{"formula": "ferroelectric potassium arsenate monobasic", "xc": "r2SCAN+rVV10", "average volume per atom [Å³ per atom]": 13}
{"formula": "AgIn31S32", "sg": "Cm", "xc": "r2SCAN meta-GGA", "average volume per atom [Å³ per atom]": 24}
{"formula": "Zr4CuO2", "sg": "#63", "xc": "r2SCAN meta-GGA", "average volume per atom [Å³ per atom]": 15}
{"formula": "potassium ethanedioate", "sg": "#14", "xc": "r2SCAN+rVV10", "average volume per atom [Å³ per atom]": 14, "experimental value": "K2C2O4 (Pbam): volume 14.35 Å³/atom (diffraction)"}
{"formula": "ZrTa24W7", "sg": "Fm-3m", "xc": "r2SCAN meta-GGA", "average volume per atom [Å³ per atom]": 18}
{"formula": "Hf7MoO16", "sg": "P1", "xc": "r2SCAN meta-GGA", "average volume per atom [Å³ per atom]": 11}
{"formula": "SrMg2Cu9", "sg": "#194", "xc": "r2SCAN meta-GGA", "average volume per atom [Å³ per atom]": 15}
{"formula": "PdSi7O16", "sg": "C2", "xc": "r2SCAN meta-GGA", "average volume per atom [Å³ per atom]": 15}
{"formula": "Mn5Ga", "sg": "Cmmm", "xc": "r2SCAN meta-GGA", "average volume per atom [Å³ per atom]": 15}
{"formula": "Mn2Co4GaGe", "sg": "R-3m", "xc": "r2SCAN meta-GGA", "average volume per atom [Å³ per atom]": 11}
{"formula": "Zr2Sn", "sg": "#140", "xc": "r2SCAN+rVV10", "average volume per atom [Å³ per atom]": 23}
{"formula": "Ti16F", "sg": "P-3m1", "case": "no spin", "xc": "r2SCAN meta-GGA", "average volume per atom [Å³ per atom]": 17}
{"formula": "SrLaN4", "sg": "#5", "xc": "r2SCAN meta-GGA", "average volume per atom [Å³ per atom]": 15}
{"formula": "tristrontium aluminate", "sg": "#1", "xc": "r2SCAN meta-GGA", "average volume per atom [Å³ per atom]": 16}
{"formula": "chalcopyrite silver indium disulfide", "sg": "#122", "xc": "r2SCAN meta-GGA", "average volume per atom [Å³ per atom]": 25, "experimental value": "volume 24.16 Å³/atom (diffraction)"}
{"formula": "Cs8Cd7In8RuF48", "sg": "Cm", "xc": "PBE0", "average volume per atom [Å³ per atom]": 19}
{"formula": "Sc7Si2Te2", "sg": "#44", "xc": "r2SCAN+rVV10", "average volume per atom [Å³ per atom]": 22}
{"formula": "MgMo2O4", "sg": "#227", "xc": "r2SCAN+U", "average volume per atom [Å³ per atom]": 12}
{"formula": "ThRhIn", "sg": "#189", "xc": "r2SCAN meta-GGA", "average volume per atom [Å³ per atom]": 23}
{"formula": "Li2Ag2Ge", "sg": "#166", "xc": "r2SCAN meta-GGA", "average volume per atom [Å³ per atom]": 16}
{"formula": "ZrZnGa2", "sg": "P4/mmm", "xc": "r2SCAN meta-GGA", "average volume per atom [Å³ per atom]": 17}
{"formula": "Sr3Ni4Zn4", "sg": "I-43m", "xc": "r2SCAN meta-GGA", "average volume per atom [Å³ per atom]": 19}
{"formula": "Sc3AgN", "sg": "#221", "xc": "r2SCAN meta-GGA", "average volume per atom [Å³ per atom]": 17}
{"formula": "ZrCuSiAs-type LaZnAsO", "sg": "P4/nmm", "xc": "r2SCAN meta-GGA", "average volume per atom [Å³ per atom]": 19}
{"formula": "Cu3MgFe2O8", "sg": "R-3m", "xc": "r2SCAN+U", "average volume per atom [Å³ per atom]": 10}
{"formula": "Y3Ni6Al2", "sg": "#229", "xc": "r2SCAN meta-GGA", "average volume per atom [Å³ per atom]": 16, "experimental value": "volume 16.10 Å³/atom (diffraction)"}
{"formula": "Ce2Ag5CdTe6", "sg": "P1", "xc": "r2SCAN+rVV10", "average volume per atom [Å³ per atom]": 29}
{"formula": "Nb3As", "sg": "#86", "xc": "r2SCAN meta-GGA", "average volume per atom [Å³ per atom]": 17, "experimental value": "volume 17.22 Å³/atom (diffraction)"}
{"formula": "CdAsP", "sg": "I212121", "xc": "r2SCANh", "average volume per atom [Å³ per atom]": 24}
{"formula": "ε-bismuth sesquioxide", "sg": "#56", "xc": "r2SCANh", "average volume per atom [Å³ per atom]": 18, "experimental value": "volume 17.62 Å³/atom (293 K, diffraction)"}
{"formula": "Rh5Pt2", "sg": "#139", "xc": "r2SCAN meta-GGA", "average volume per atom [Å³ per atom]": 14}
{"formula": "PbCl2-type zirconium diantimonide", "xc": "r2SCAN meta-GGA", "average volume per atom [Å³ per atom]": 24, "experimental value": "ZrSb2 (Pnnm): volume 24.13 Å³/atom (diffraction)"}